At the HSE06 hybrid DFT level, alpha-AgGaO2 in R-3m shows a theoretical band gap Eg of 2.0 eV. When it is measured, the optical gap is 2.38 eV (optical onset).